Calculated properties

According to DFT-r2SCAN, AgCuAl2Te4 (I-42m) has a mh* (harmonic average over directions) of 0.289 m0. According to DFT-PBEsol, the cesium tin lead bromide Cs4Sn3PbBr12 (I4/m, no. 87) has a mh* (harmonic average over directions) of 0.093 m0 and a mixing energy relative to CsPbBr3 and CsSnBr3 in the P4/mbm structure of 1.056 meV atom⁻¹. According to DFT-r2SCAN, an In-for-Pb substitution (site 4 of 4) in Pb4Sn3Se2Te5 (Cm, no. 8) (1 in 12) has a substitution energy of 0.49 eV. At the r²SCAN+rVV10 level, the (10-10) surface of Mg3PdAl3Ge2 (P-62m) (5.8 Å film) shows a work function Φ of 4.25 eV. At the DFT-PBEsol level, a Se-for-Bi substitution (14-fold site) in Sr8Bi4OF2 (I4/mmm, no. 139) (1 in 8) shows a calculated largest spacing between adjacent energy levels near the Fermi level of 0.789 eV and a calculated ε(lowest unoccupied) − ε(highest occupied) of 0.000 eV. According to MS0, the indium gallium aluminum antimonide In2GaAl2Sb5 (I-4m2, no. 119) (remark: doubtful: it includes the strain energy of another functional's geometry) has a formation energy of -0.17 eV/atom. At the rVV10 level, a P-for-S substitution (site 1 of 3) in Ga4TeS3 (Cm, no. 8) (1 in 12) shows a substitution energy of 1.46 eV. According to r²SCAN+SOC, the (1 1 0) facet of intermetallic Ta2AuAl (P4mm, no. 99) (6.0 Å film) has a work function Φ of 4.58 eV. According to vdW-DF-cx, the (1 0 1) facet of intermetallic Rh2CuAl3 (P4/mmm, no. 123) (11.2 Å film) (remark: doubtful: it includes the strain energy of another functional's geometry) has a specific surface energy of 2.68 J/m^2. At the PET-OMat-S (machine-learned potential) level, intermetallic La5Zn4Al (P4/mmm, no. 123) shows a lowest Γ-point phonon frequency excluding acoustic modes (imaginary reported as negative) of 39.82 cm^-1. According to DFT-PBEsol, a Bi-for-Pt substitution in L12-ordered CrPt3 (1 in 24) has an electronic density of states near the Fermi level (within about 0.4 eV) of 1.006 states/eV per atom, a spin polarization P close to the Fermi level of 65.28 % and a largest local magnetic moment (spin contribution) of 2.909 Bohr magnetons. According to DFT-r2SCAN, the (1 1 0) facet of intermetallic LaYRuCu (F-43m, no. 216) (9.8 Å film) (remark: doubtful) has an electronic density of states near the Fermi level (within about 0.2 eV) of 0.657 states/eV per atom. At the DFT-HSE06 level, a Mg-for-Sc substitution (site 2 of 2) in yttrium scandium indium nitride Y3Sc2In3N8 (Cm, no. 8) (1 in 4) shows a calculated largest spacing between adjacent energy levels near the Fermi level of 2.312 eV and a calculated ε(lowest unoccupied) − ε(highest occupied) of 0.000 eV. At the DFT-HSE06 level, the (1 1 0) facet of intermetallic Ba5AgZn4 (P4/mmm, no. 123) (11.3 Å film) shows a calculated energy gap of 0.00 eV. According to DFT-r2SCAN, intermetallic Co3GaAl3 (R-3m, no. 166) has a magnetic moment per atom of 0.15 Bohr magnetons per atom. At the BLYP level, a neutral Ag vacancy (site 3 of 3) in Ca4Ag3Bi8 (P-4m2) (30-atom cell) shows an electronic density of states near the Fermi level (within about 0.4 eV) of 0.569 states/eV per atom. According to DFT (LDA), a Cl-for-O substitution in scandium indium oxide ScInO3 (R-3, no. 148) (8.33% Cl) has a calculated largest spacing between adjacent energy levels near the Fermi level of 2.132 eV and a calculated ε(lowest unoccupied) − ε(highest occupied) of 0.000 eV. At the DFT-HSE06 level, a neutral Zn-on-In antisite in yttrium indium zinc sulfide YInZnS3 (Cmcm, no. 63) (36-atom cell, from the pure elements) (remark: doubtful: the cell's symmetry or starting geometry may have kept it from a lower structure) shows a defect formation energy of 1.48 eV. At the r²SCAN+D3(BJ)-ATM level, an In-for-Mg substitution in calcium magnesium oxide Ca3MgO4 (Cmmm, no. 65) (1 in 4) shows a total spin moment per cell of 1 Bohr magnetons and a largest local magnetic moment (spin contribution) of 0.265 Bohr magnetons. According to r²SCAN+rVV10, a neutral vacancy on the Li sublattice in lithium vanadium fluoride Li2VF6 (P42/mnm, no. 136) (36-atom cell) has a total spin moment per cell of 3 Bohr magnetons and a largest local magnetic moment (spin contribution) of 0.833 Bohr magnetons. At the DFT-r2SCAN level, intermetallic Co4Ni5Pt (Amm2, no. 38) shows a VRH Poisson's ratio of 0.323, a polycrystalline longitudinal sound velocity of 5.629 km s⁻¹, a transverse sound velocity vt of the polycrystalline aggregate of 2.876 km s⁻¹ and a Debye temperature derived from elastic moduli of 429.3 K. According to r²SCAN+SOC, an Ag-for-In substitution in D022 Pd3In (1 in 8) has an electronic density of states near the Fermi level (within about 0.4 eV) of 0.583 states/eV per atom. According to DFT-PBEsol, the magnesium zinc oxide MgZn6O7 (R3m, no. 160) has a formation energy of -1.63 eV/atom. At the r²SCAN+rVV10 level, Pb substituting for Tl in RbTlI2 (R-3m) (1 in 7) shows a total spin moment per cell of 1 Bohr magnetons and a largest local magnetic moment (spin contribution) of 0.478 Bohr magnetons. According to DFT-HSE06, a neutral vacancy on the Ti sublattice in intermetallic Ti3Sn (Pm-3n, no. 223) (32-atom cell) has an electronic density of states near the Fermi level (within about 0.4 eV) of 1.015 states/eV per atom. According to PBEsol+SOC, a Sc-for-Ge substitution in MgAgAs-type TiPtGe (1 in 8) (remark: doubtful: the moment doesn't fit the electron count, so bands are partly filled on this k-mesh) has a calculated largest spacing between adjacent energy levels near the Fermi level of 0.279 eV and a calculated ε(lowest unoccupied) − ε(highest occupied) of 0.000 eV. At the AM05 level, an Ir-for-Ta substitution in barium lanthanum tantalum oxide Ba2LaTaO6 (R-3, no. 148) (1 in 4) (remark: doubtful: it includes the strain energy of another functional's geometry) shows a substitution energy of 8.11 eV. At the r²SCAN+rVV10 level, a two-dimensional (2D) nanosheet of zirconium selenide ZrSe2 (P63mc, no. 186) (4 layers) (remark: doubtful) shows a CBM depth below vacuum of 5.36 eV. Experimentally, ZrSe2 (P-3m1) has an electron affinity of 5.02 eV ((001) face, photoemission threshold minus known band gap). At the AM05 level, a Cl-for-O substitution in ScGeO (P4/nmm, no. 129) (1 in 8) shows an electronic density of states near the Fermi level (within about 0.4 eV) of 0.213 states/eV per atom. At the DFT-PBEsol level, Ga6Se3S2 (C2/m, no. 12) shows an electronic density of states near the Fermi level (within about 0.4 eV) of 0.327 states/eV per atom. According to DFT-HSE06, the (0 0 1) facet of intermetallic PtCu6 (I4/mmm, no. 139) (11.4 Å film) has a calculated energy gap of 0.00 eV. At the MEAM (force field) level, VCo8 (I4/mmm) (remark: without LO-TO splitting) shows an ω_max(Γ) of 243 cm^-1.